hybrid DFT (HSE06) predicts that Tl2HCl in P4/mmm has a calculated band gap Eg of 1.11 eV.

hybrid DFT (HSE06) predicts that In3Al2Sb2As3 in Imm2 has a calculated band gap Eg of 0.66 eV.

DFT (LDA) gives RuPb2 in P4/mmm a calculated band gap Eg of 0.00 eV.

hybrid DFT (HSE06) gives Sr2CdO2I2 in C2/m a calculated band gap Eg of 4.13 eV.

TASK gives BaSbSe2F in P21/c a calculated band gap Eg of 2.06 eV.

GFN1-xTB (tight binding) predicts that B2PN in Amm2 has a calculated band gap Eg of 0.87 eV.

hybrid DFT (HSE06) gives In5Br4I in C2/m (+3.6% shear strain between [001] and [010]) a calculated band gap Eg of 1.73 eV.

hybrid DFT (HSE06) gives PtTe2O6F2 in P-3 a calculated band gap Eg of 0.00 eV.

hybrid DFT (HSE06) predicts that Na6SnS4 in P63mc has a calculated band gap Eg of 1.73 eV.

PBE0 gives C6H11NSe5 in P1 a calculated band gap Eg of 3.09 eV.

DFT (LDA) predicts that PtNi5Si6 in Pmm2 has a calculated band gap Eg of 0.00 eV.

hybrid DFT (HSE06) gives plumbic oxide in Pnma ((010) plane strained biaxially by +1.5%) (remark: doubtful) a calculated band gap Eg of 0.46 eV. Experiment gives unstrained PbO2 (β, P42/mnm) an optical gap of 1.7 eV.

hybrid DFT (HSE06) gives rock salt lead monotelluride (+2.4% [110]/[001] shear strain) a calculated band gap Eg of 1.01 eV. Experimentally, unstrained PbTe (Fm-3m) has a band gap of 0.32 eV (298 K).

PBEsol+DMFT predicts that V2Ta3W2C7 in R3m has a calculated band gap Eg of 0.00 eV.

SOGGA predicts that Sr2Pt3AuSn4 in P-4m2 has a calculated band gap Eg of 0.00 eV.

hybrid DFT (HSE06) predicts that LuIrAl in P-62m ((0001) plane strained biaxially by -3.6%) has a calculated band gap Eg of 0.00 eV.

optB88-vdW gives dilithium oxide in Pnma (pressurized to 16 GPa) a calculated band gap Eg of 7.49 eV. Experiment gives Li2O (Fm-3m) at ambient pressure an optical gap of 6.6 eV (optical absorption).

DFT (r2SCAN) gives TaCrW2C3 in R3m (pressurized to 6 GPa) a calculated band gap Eg of 0.00 eV.

hybrid DFT (HSE06) predicts that CdZn4O5 in I4/mmm (ε_biax = +2% in the (001) plane, all other strains zero) has a calculated band gap Eg of 1.42 eV.

hybrid DFT (HSE06) predicts that Co2Al2Sn in P-3m1 has a calculated band gap Eg of 0.00 eV.

WC gives Nb3Ru in Pm-3n a calculated band gap Eg of 0.00 eV.

DSH predicts that silicon(IV) oxide in P21/c has a calculated band gap Eg of 10.88 eV. In experiments on SiO2 (phase not stated), the band gap is 9.0 eV (300 K).

HLE17 gives MgZn3S2Se2 in Cmm2 a calculated band gap Eg of 2.90 eV.

evGW0@r2SCAN gives LiC2O2 in C2/m a calculated band gap Eg of 5.44 eV.

DFT (r2SCAN) predicts that CsRbK2Ca4Bi4 in I4mm has a calculated band gap Eg of 1.36 eV.

hybrid DFT (HSE06) gives PbMg2Se3 in P21/m a calculated band gap Eg of 1.74 eV.

PBEsol+DMFT predicts that Pb3ZrTiRuO9 in Amm2 ((100) plane strained biaxially by +2.4%) has a calculated band gap Eg of 0.00 eV.

DFT (r2SCAN) gives Cd2AlNS2 in Cmc21 (on the lattice of Zn2AlNS2) a calculated band gap Eg of 2.60 eV.

LDA+SOC gives Ag2Se3 in R-3m a calculated band gap Eg of 0.00 eV.

HSE12s predicts that antiperovskite Ca3SnO in Pm-3m (-1.5% [111] uniaxial strain) (remark: doubtful) has a calculated band gap Eg of 0.37 eV.

EV93 gives ScSb3Se6 in R-3m ((0001) plane strained biaxially by -1%) a calculated band gap Eg of 0.15 eV.

PBE0 gives bismuth selenide bromide in P21/m a calculated band gap Eg of 2.52 eV. In the lab, BiSeBr (Pnma) shows an optical gap of 1.5 eV (light polarised E parallel to c).